First-principles data

Experimentally, WO3 (P21/c) has a volume of 13.24 Å³/atom (diffraction). At the rVV10 level, WO3 (Pm-3m) shows a volume of 14.2 Å³ per atom.

According to PET-OMat-S (machine-learned potential), LaCu3Pt2 (P6/mmm) (-0.8% uniaxial strain along [1-100]) has a volume of 17.1 Å³ per atom.

In experiments on Ge (Fd-3m), the volume is 22.64 Å³/atom (298 K, diffraction). At the MACE-MPA-0 (machine-learned potential) level, BC8 Ge shows a volume of 21.7 Å³ per atom.

According to MACE-MPA-0+D3(BJ) (machine-learned potential), Sn2GeSiO8 (Cmmm) ([010] axis strained uniaxially by -1%) has a volume of 10.4 Å³ per atom.

At the MACE-MPA-0 (machine-learned potential) level, In3AlGa2N6 (P31m) (+1.5% uniaxial strain along [0001]) shows a volume of 13.7 Å³ per atom.

At the PBE level, BiMnO3 (R3m) (-1% isotropic strain within the (11-20) plane) shows a volume of 12.8 Å³ per atom.

According to r2SCAN, TiAl (P4/nmm) ([100] axis strained uniaxially by -0.5%) has a volume of 16.3 Å³ per atom.

According to LDA, TaAs (P-6m2) has a volume of 16.7 Å³ per atom.